Simulation summary

rutile TiO2 (P42/mnm), (001) surface, 7.4 Å film by PBE+U => ionization potential 5.61 eV [measured: ionisation energy 7.36 eV (single crystal, (001) face, photoelectron spectroscopy)]
tetragonal lead monoxide, nanosheet, 4-layer stack by rev-vdW-DF2 => ionization potential 4.38 eV
wurtzite gallium(III) nitride, neutral Ga self-interstitial, 36-atom supercell at +1% equibiaxial strain parallel to (0001), N-rich growth conditions by PBE+D3 (remark: doubtful: it includes the strain energy of another functional's geometry) => formation energy 10.31 eV
ordered TiGe0.5Si1.5 (C2) by PET-OMat-S (machine-learned potential) => volume 14.6 Å³ per atom
Al7Te10 (R32) by PBEsol0 => theoretical widest gap near the Fermi level 2.935 eV, theoretical gap between filled and empty levels 2.935 eV
cubic BZO (Pm-3m), In substitutional on Ba, 1 of 7 replaced by DFT-LDA => lattice constant a 4.158 Å, change in volume per atom -0.194 %
dhcp La (P63/mmc) by GGA-PBE => density of states within about 0.2 eV of the Fermi level 1.625 states/eV per atom
2H-aluminium phosphide, neutral P self-interstitial, supercell of 36 atoms by HSE06 hybrid DFT (remark: doubtful) => theoretical widest gap near the Fermi level 0.796 eV, net spin moment of the cell 1 μB [measured: undoped AlP (cubic, F-43m): band gap 2.42 eV]
hexagonal zinc(II) sulfide(11-20), d_slab = 11.3 Å by revTPSS => electron affinity 3.34 eV [measured: ZnS (phase not stated): electron affinity 3.9 eV (300 K)]
Rb2KCrF6(110) (Fm-3m), d_slab = 6.3 Å by PW91 => largest spin moment on one atom 2.767 μB
ordered Sc0.5Ga0.5N(11-20) (P3m1), d_slab = 5.0 Å by GGA-PBEsol => electron affinity 2.91 eV
Hf2ZrMoPb2 (Immm), (001) surface, 22.7 Å film by GGA-PBEsol => density of states within about 0.2 eV of the Fermi level 0.539 states/eV per atom